| formula | space group | case | functional | volume [Å^3/atom] | measured |
|---|---|---|---|---|---|
| HfGeO4 | Cmmm, no. 65 | - | DFT-PBEsol | 10.9 | HfGeO4 (I41/a): volume = 10.34 Å³/atom (diffraction) |
| NiAg8In5 | Amm2, no. 38 | -1% biaxial strain in the (001) plane | PET-OMAD-S (machine-learned potential) | 17.8 | - |
| CrAl8 | I4/mmm, no. 139 | - | DFT-PBEsol | 15.5 | - |
| RbMg4PAs2 | P4/mmm, no. 123 | - | DFT (r2SCAN) | 25.4 | - |
| Tl2SnF6 | Fm-3m, no. 225 | - | DFT (r2SCAN) | 18.0 | - |
| Zr3TaMo8 | R3m, no. 160 | - | hybrid DFT (HSE06) | 17.7 | - |
| CuCo2Ni | I-4m2 | - | EAM (force field) | 11.2 | - |
| Rh2Au | P-3m1, no. 164 | - | DFT-PBEsol | 14.7 | - |